DFT results

compound; symmetry; case; theory; remark; result; experiment
magnesium indium sulfide; I-4; -; an optimally tuned hybrid (PBE-based); -; "SR exact-exchange weight from optimal tuning 31.4 %; ⟨r²⟩ − ⟨r⟩² of the Wannier function used for tuning 1.93 Å²"; -
CaIr4Zn2Ge2; Immm; -; DFT-r2SCAN; -; "shear modulus of elasticity 58 GPa; Young's modulus E 157 GPa"; -
SrInSn; P63/mmc; -; DFT-r2SCAN; -; volume per atom 32 A^3/atom; -
MgMn2Zn; F-43m; -; DFT-r2SCAN; -; "maximum local moment m_max 3.89 μB; net magnetization 0.01 T; unsigned degree of spin polarisation at E_F 21 %; E(lowest non-FM order) − E(FM) -298 meV per magnetic atom"; -
BaEr6Ir2Po2; Imm2; -; DFT-r2SCAN; -; volume per atom 29 A^3/atom; -
Zr5CuSb3; P63/mcm; -; r2SCAN+rVV10; -; volume per atom 21 A^3/atom; -
tetraphosphorus nonaoxide; Cc; -; r2SCAN+D4; -; net magnetic moment μ 0.0 μB/atom; -
double perovskite barium zinc tungstate; -; -; an optimally tuned hybrid (PBE-based); -; "SR exact-exchange weight from optimal tuning 21.3 %; ⟨r²⟩ − ⟨r⟩² of the Wannier function used for tuning 1.53 Å²"; -
nickel disulfide; Pnnm; -; HSE06+D3; -; "computed lowest direct bandgap 2.02 eV; density 4.42 g/cm3"; NiS2 (Pa-3): density 4.435 g/cm³ (300 K)
YHgF3; Pm-3m; -; DFT-PBE; -; net magnetic moment μ 0.0 μB/atom; -
molybdenum trifluoride; Pm-3m; -; DFT-PBE; -; "maximum local moment m_max 1.59 μB; net magnetization 0.00 T; E(lowest non-FM order) − E(FM) -237.1 meV per magnetic atom"; MoF3 (distorted ReO3 type, R-3c): ordered moment 3 μB (for Mo)
SmAgGe; P-62m; -; DFT-PBE; -; "density 8.38 g/cm3; energy relative to competing phases -69 meV per atom; DOS at E_F 0.13 per eV per atom"; -
BaSnS2; P21/c; -; DFT-r2SCAN; -; computed E_g 2.0 eV; band gap 2.4 eV (monoclinic)
defect chalcopyrite zinc thiogallate; -; -; r2SCAN+D4; -; computed E_g 3.0 eV; -
CrOF2; Cc; -; r2SCAN+U+rVV10; -; "density 4.15 g/cm3; energy relative to competing phases 109 meV per atom"; -
ZrCu2P2; P-3m1; -; DFT-HSE06; -; computed E_g 0.0 eV; -
Cs3NaPb8O18; R-3m; -; r2SCAN+rVV10; -; energy relative to competing phases 45 meV per atom; -
Mn3As2; Pn-3m; -; DFT-r2SCAN; -; "maximum local moment m_max 4.00 μB; net magnetization 0.00 T; E(lowest non-FM order) − E(FM) -364 meV per magnetic atom"; Mn3As2 (C2/m): ordered moment 4.48 μB (for Mn, give or take 0.13, the largest of four Mn sites, at 3 K, by neutron diffraction, on a powder), saturation moment per atom 0.1938 μB (magnetometry)
Cs2LiFeF6; Fm-3m; -; r2SCAN+U; -; "maximum local moment m_max 4.11 μB; net magnetization 0.00 T; E(lowest non-FM order) − E(FM) -1 meV per magnetic atom"; -
Li2TaNbO4; I-4m2; -; DFT-r2SCAN; -; "density 7.90 g/cm3; cohesive energy 5.95 eV per atom; DOS at E_F 0.23 per eV per atom"; -
K2MgSnO4; P2/m; -; DFT-r2SCAN; -; "density 4.40 g/cm3; energy relative to competing phases 11 meV per atom"; -
SiBr2F2; Fmm2; -; DFT-HSE06; -; volume per atom 36 A^3/atom; -
Cr3WO8; P2; -; r2SCAN+U; -; computed E_g 0.1 eV; -
MgPdCu; Pnma; -; DFT-r2SCAN; -; formation enthalpy -0.4 eV per atom; -
Ba4ScWReO12; R3m; -; DFT-r2SCAN; -; bulk modulus B_0 114 GPa; -
CePtIn4; Cmcm; -; DFT-r2SCAN; -; "maximum local moment m_max 1.05 μB; unsigned degree of spin polarisation at E_F 0.0 %"; -
ScPa3S4; Pm-3m; -; DFT-r2SCAN; the magnetic order is undecided; net magnetic moment μ 0.2 μB/atom; -
PtP2H2; Fd-3m; -; r2SCAN+rVV10; -; formation enthalpy -0.2 eV per atom; -
Zr8Nb3Zn5; Pm-3m; no spin; DFT-r2SCAN; -; "density 7.26 g/cm3; cohesive energy 4.64 eV per atom; DOS at E_F 0.79 per eV per atom"; -
hafnium diphosphide; Pnma; -; DFT-r2SCAN; -; formation enthalpy -1.0 eV per atom; -
ScSn2NbO6; Pc; -; r2SCAN+rVV10; -; net magnetic moment μ 0.0 μB/atom; -
LiCoBe4; F-43m; spin-paired calculation; DFT-r2SCAN; -; "shear modulus of elasticity 62 GPa; Young's modulus E 158 GPa"; -